{"formula": "tetragonal yttrium niobium germanide (YNbGe)", "sg": "P4/nmm, No. 129", "xc": "r2SCAN", "volume per atom [Å3/atom]": 21}
{"formula": "cubic PtGaAl intermetallic", "sg": "F-43m, No. 216", "xc": "r2SCAN", "flat-surface solar absorptance [%]": 19, "localized surface plasmon resonance quality factor −ε1/ε2 at 633 nm": 3.46, "reflectivity at 633 nm [%]": 88, "visible light transmission (VLT) at 10 nm film thickness [%]": 54, "polarization-dependent reflectance difference (633 nm) [points]": 0, "second-highest principal plasma energy divided by the highest": 1}
{"formula": "trigonal MgGe2As2Se2", "sg": "P-3m1, No. 164", "xc": "HSE06", "theoretical smallest direct band-gap energy Eg,dir [eV]": 1.10}
{"formula": "rhombohedral scandium indium fluoride (ScInF6)", "sg": "R-3, No. 148", "xc": "r2SCAN", "density ρ [g/cm^3]": 3.65, "energy above the lowest-energy combination of other phases [meV per atom]": 1}
{"formula": "rhombohedral Sr3Ge2O3Te3", "sg": "R3m, No. 160", "xc": "r²SCAN+rVV10", "ΔHf [eV per atom]": -1.9}
{"formula": "tetragonal RuCeAsN", "sg": "P4/nmm, No. 129", "xc": "r2SCAN", "volume per atom [Å3/atom]": 17}
{"formula": "hexagonal lutetium copper silicide (LuCuSi)", "sg": "P-6m2, No. 187", "xc": "r2SCAN", "electrical resistivity of a square nanowire 8 nm wide at 300 K (r2SCAN) [μΩ cm]": 29.2}
{"formula": "rhombohedral europium titanium nitride (EuTiN2)", "sg": "R-3m, No. 166", "xc": "r2SCAN", "volume per atom [Å3/atom]": 12}
{"formula": "PbThTe", "sg": "I4/mmm", "xc": "r2SCAN", "electrical resistivity due to phonon scattering at 300 K in the direction of highest conductivity, calculated with r²SCAN [μΩ cm]": 9.10, "r2SCAN electrical resistivity anisotropy ratio (max/min)": 18.98, "electrical resistivity due to phonon scattering at 77 K, calculated with Ziman's formula and the r2SCAN functional [μΩ cm]": 2.80, "r2SCAN phonon-limited TCR at 300 K [% per K]": 0.343, "electron momentum relaxation time at 300 K (Drude model) [fs]": 20.3, "plasma energy ħω_p (r2SCAN) [eV]": 4.26}
{"formula": "tetragonal cesium potassium calcium fluoride (Cs2KCa2F7)", "sg": "I4/mmm, No. 139", "xc": "HSE06", "theoretical bandgap energy [eV]": 8.1}
{"formula": "hexagonal cobalt(II) oxide", "sg": "P6_3/mmc, No. 194", "xc": "r²SCAN+U", "volume per atom [Å3/atom]": 10, "experimental value": "CoO (Fm-3m): volume 9.65 Å³/atom (diffraction)"}
{"formula": "rhombohedral yttrium oxyfluoride", "xc": "r2SCAN", "density ρ [g/cm^3]": 5.23, "energy above the lowest-energy combination of other phases [meV per atom]": -28, "cohesive energy [eV per atom]": 6.82, "experimental value": "density 5.23 g/cm³ (rhombohedral, powder, X-ray density, X-ray diffraction)"}
{"formula": "monoclinic vanadium nickel phosphide (V3Ni4P4)", "sg": "Pm, No. 6", "xc": "r2SCAN", "ΔHf [eV per atom]": -0.8}
{"formula": "orthorhombic calcium tantalum oxynitride", "sg": "Pmc2_1, No. 26", "xc": "r2SCAN", "volume per atom [Å3/atom]": 12}
{"formula": "cubic potassium hexafluoroarsenate", "sg": "F-43m, No. 216", "xc": "r²SCAN+rVV10", "magnetic moment [μ_B/atom]": 0.0}
{"formula": "monoclinic AuOBr", "sg": "P2_1/c, No. 14", "xc": "r2SCAN", "high-frequency dielectric constant ε∞ (r2SCAN)": 9.35}
{"formula": "tetragonal cesium gold selenide (CsAuSe2)", "sg": "P4/mbm, No. 127", "xc": "r2SCAN", "density ρ [g/cm^3]": 6.16, "energy above the lowest-energy combination of other phases [meV per atom]": -26, "cohesive energy [eV per atom]": 3.02}
{"formula": "cubic cesium rubidium indium fluoride (Cs2RbInF6)", "sg": "Fm-3m, No. 225", "xc": "r²SCAN, of the electrons alone, at long wavelengths", "index of refraction (n)": 1.470, "birefringence": 0.000}
{"formula": "orthorhombic mercuric iodide", "sg": "Pnma, No. 62", "xc": "HSE06+D3", "volume per atom [Å3/atom]": 39, "experimental value": "HgI2 (P42/nmc): volume 39.67 Å³/atom (200 K, diffraction)"}
{"formula": "NiAs-type magnesium sulfide", "xc": "r2SCAN", "density ρ [g/cm^3]": 2.64, "energy above the lowest-energy combination of other phases [meV per atom]": 32, "experimental value": "MgS (cubic, Fm-3m): density 2.68 g/cm³ (theoretical density)"}
{"formula": "orthorhombic VPd2 intermetallic", "sg": "Immm, No. 71", "xc": "r²SCAN, for the best-conducting or the mean polarisation", "remark": "above a zero of ε1 at 0.88 eV that is too damped to count", "lowest plasmon energy (best-conducting or mean polarization) [eV]": 9.65}
{"formula": "monoclinic CrAgGeS4", "sg": "Pm, No. 6", "xc": "r2SCAN", "theoretical smallest direct band-gap energy Eg,dir [eV]": 1.05}
{"formula": "monoclinic nickel rhodium hydride (NiRhH2)", "sg": "C2/m, No. 12", "xc": "PBEsol", "density ρ [g/cm^3]": 9.50, "electronic DOS g(EF) [per eV per atom]": 0.92}
{"formula": "CaZrF6", "sg": "P21/m", "xc": "r2SCAN", "ε(0)": 9}
{"formula": "hexagonal TcBe2 intermetallic", "sg": "P6_3/mmc, No. 194", "xc": "isotropic Eliashberg theory in PBEsol", "superconducting Tc within the isotropic approximation to Eliashberg theory [K]": 1.3}
{"formula": "tetragonal DyMg5CuAg3 intermetallic", "sg": "P4mm, No. 99", "xc": "PBEsol, quasi-harmonic to first order", "average linear thermal expansion coefficient at 300 K (PBEsol) [ppm/°C]": 20.7, "thermodynamic Gruneisen parameter γth from PBEsol at T = 300 K": 1.67, "(∂P/∂T)_V at 300 K from PBEsol [MPa/K]": 3.48}
{"formula": "Ca3In2P4", "sg": "Pnnm", "case": "temperature: 300", "xc": "Boltzmann equation in PET-MAD, on a structure that the potential relaxed and DFT didn't", "off-diagonal fraction κOD/κL at 300 K (phonon Boltzmann transport, MLFF) [%]": 10, "MLIP-BTE ratio of four-phonon to total scattering for heat-conducting modes at T = 300 K [%]": 13, "phonon MFP at 50% of cumulative κL at 300 K from the Boltzmann transport equation with an MLIP [nm]": 19.8}
{"formula": "trigonal LaSiAsO6", "sg": "P312, No. 149", "xc": "r²SCAN, of the electrons alone, at long wavelengths", "index of refraction (n)": 1.894, "birefringence": 0.001}
{"formula": "tetragonal Mg6SbPN2", "sg": "P4/mmm, No. 123", "xc": "r2SCAN", "magnetic moment [μ_B/atom]": 0.0}
{"formula": "orthorhombic YNiPb intermetallic", "sg": "Pnma, No. 62", "xc": "r²SCAN, from the optical spectrum", "free-carrier plasma energy [eV]": 3.55}
{"formula": "orthorhombic Yb2Ga intermetallic", "sg": "Pnma, No. 62", "xc": "r2SCAN", "magnetic moment [μ_B/atom]": 0.0}
{"formula": "CaZnAsH", "sg": "P4/nmm", "xc": "r2SCAN", "electron band mass [mₑ]": 0.27}